{"formula": "AgMgHBr2", "sg": "#47", "xc": "PBEsol", "harmonic mean of the directional hole effective masses [m_e]": 0.891}
{"formula": "alpha-WP2", "xc": "r2SCAN", "near-Fermi-level density of states (DOS, window half-width ≈ 0.2 eV) [states/eV per atom]": 0.268}
{"formula": "wurtzite BP", "sg": "P63mc", "xc": "optB88-vdW", "atomic volume [Å³ per atom]": 11.8, "experiment": "BP (F-43m): volume 11.77 Å³/atom (diffraction)"}
{"formula": "orthorhombic LaTaO4", "case": "biaxially strained by -1.5% in the (001) plane", "xc": "PBE", "strain-induced change in total energy [meV/atom]": 4.509, "avg. in-plane stress (+ = tension) [GPa]": -3.191}
{"formula": "AuCu3-type LuPd3", "xc": "WC", "near-Fermi-level density of states (DOS, window half-width ≈ 0.2 eV) [states/eV per atom]": 0.589, "average Fermi velocity [10⁵ m/s]": 4.028}
{"formula": "HfZr2Se6", "sg": "#164", "xc": "PBE", "atomic volume [Å³ per atom]": 23.8}
{"formula": "rock-salt LiCl", "sg": "#225", "case": "uniaxially strained by -1% along [111]", "xc": "HSE06", "calculated bandgap [eV]": 7.62, "experiment": "unstrained LiCl (rock salt, Fm-3m): band gap 9.4 eV (mostly low-temperature values)"}
{"formula": "ordered In0.5Ga0.5S", "sg": "#160", "xc": "GW (G0W0 from PBE)", "calculated bandgap [eV]": 1.87}
{"formula": "orthorhombic PdS2", "xc": "rVV10", "atomic volume [Å³ per atom]": 19.8, "experiment": "volume 18.99 Å³/atom (diffraction)"}
{"formula": "SrIn2As2", "sg": "#194", "case": "uniaxially strained by -3.6% along [11-20]", "xc": "PBEsol", "lowest optical phonon frequency at Γ (imaginary shown as negative) [cm^-1]": 29.50}
{"formula": "Li2NbTaO6", "sg": "#146", "xc": "PBE", "atomic volume [Å³ per atom]": 11.5}
{"formula": "ordered ZnS0.5Se0.5", "sg": "#156", "case": "under 3 GPa pressure", "xc": "r2SCAN", "calculated bandgap [eV]": 2.04}
{"formula": "Sb2AlP2As", "sg": "#119", "xc": "r2SCAN", "near-Fermi-level density of states (DOS, window half-width ≈ 0.2 eV) [states/eV per atom]": 0.229}
{"formula": "LiNa2SbI6", "sg": "#83", "case": "cell parameters taken from LiAg2SbI6", "xc": "PBE", "average nearest-neighbor distance [angstrom]": 3.010, "avg. NN distance at the Na site (4 neighbors) [angstrom]": 3.418}
{"formula": "LiCu", "sg": "#221", "case": "cell parameters taken from LiAu", "xc": "PBEsol", "calculated bandgap [eV]": 0.00}
{"formula": "Ga3Al2PAs4", "sg": "#160", "case": "uniaxially strained by +1% along [0001]", "xc": "MACE-MPA-0+D3(BJ) (machine-learned potential)", "atomic volume [Å³ per atom]": 22.4}
{"formula": "In2GaAlO6", "sg": "#187", "case": "uniaxially strained by -1.5% along [11-20]", "xc": "HSE06+D3(BJ)-ATM", "calculated bandgap [eV]": 3.79}
{"formula": "SrBiO2I", "sg": "#63", "case": "biaxially strained by -1% in the (010) plane", "xc": "PBEsol", "lowest optical phonon frequency at Γ (imaginary shown as negative) [cm^-1]": 56.71, "ε∞ (isotropic average)": 5.074, "n∞ (orientational average)": 2.252}
{"formula": "NbWS4", "sg": "#187", "xc": "rVV10", "near-Fermi-level density of states (DOS, window half-width ≈ 0.2 eV) [states/eV per atom]": 0.460, "isotropic shear modulus μ (Hill approximation) [GPa]": 30.32, "polycrystalline Young's modulus (Hill) [GPa]": 77.25, "elastic stiffness coefficient c11 [GPa]": 192.8, "elastic stiffness coefficient c12 [GPa]": 58.78, "elastic stiffness coefficient c13 [GPa]": 11.42}
{"formula": "PbSnO3", "sg": "#161", "xc": "RPBE+U", "calculated smallest direct gap [eV]": 2.372, "experiment": "PbSnO3 (Fd-3m): band gap 2.8 eV (powder, UV-vis diffuse reflectance)"}
{"formula": "BiSb3Se2Te4", "sg": "Cm", "xc": "PBEsol", "atomic volume [Å³ per atom]": 30.5}
{"formula": "MgCu2", "sg": "I4/mmm", "case": "-1.5% uniaxial strain along [100]", "xc": "WC", "near-Fermi-level density of states (DOS, window half-width ≈ 0.2 eV) [states/eV per atom]": 0.308, "average Fermi velocity [10⁵ m/s]": 10.52, "longitudinal stress in uniaxial tension (+) or compression (−) [GPa]": -0.268}
{"formula": "NiAs-type MoN", "sg": "P63/mmc", "xc": "optB88-vdW", "atomic volume [Å³ per atom]": 10.3, "experiment": "MoN (P63mc): volume 10.01 Å³/atom (diffraction)"}
{"formula": "SnZrO3", "sg": "#221", "xc": "PBEsol", "atomic volume [Å³ per atom]": 14.1}
{"formula": "Li2NiAlO4", "sg": "#12", "xc": "PBEsol", "atomic volume [Å³ per atom]": 8.1}
{"formula": "GaAl2N3", "sg": "#164", "case": "biaxially strained by +3.6% in the (10-10) plane", "xc": "PBEsol", "strain-induced change in total energy [meV/atom]": 37.33, "avg. in-plane stress (+ = tension) [GPa]": 17.79}
{"formula": "HfZr2GeO8", "sg": "I-4", "xc": "PBE", "calculated bandgap [eV]": 4.13}
{"formula": "NiAl5", "sg": "P4/mmm", "xc": "EAM (force field)", "isotropic shear modulus μ (Hill approximation) [GPa]": 31.02, "polycrystalline Young's modulus (Hill) [GPa]": 82.52, "elastic stiffness coefficient c11 [GPa]": 134.0, "elastic stiffness coefficient c12 [GPa]": 56.59, "elastic stiffness coefficient c13 [GPa]": 65.49, "elastic stiffness coefficient c33 [GPa]": 93.81}
{"formula": "CSi3", "sg": "Pm", "xc": "LDA", "remark": "doubtful: it includes the strain energy of another functional's geometry", "enthalpy of formation [eV/atom]": 0.28}
{"formula": "In2PAs", "sg": "P-4m2", "case": "+2.4% biaxial strain in the (001) plane", "xc": "PET-MAD-S 1.6+D3(BJ) (machine-learned potential)", "lowest optical phonon frequency at Γ (imaginary shown as negative) [cm^-1]": 63.51}
{"formula": "ZrMoN2", "sg": "#187", "case": "under 7.5 GPa pressure", "xc": "PBEsol", "near-Fermi-level density of states (DOS, window half-width ≈ 0.2 eV) [states/eV per atom]": 0.532}
{"formula": "TiSn2SiO8", "sg": "#2", "xc": "LDA+U", "atomic volume [Å³ per atom]": 10.4}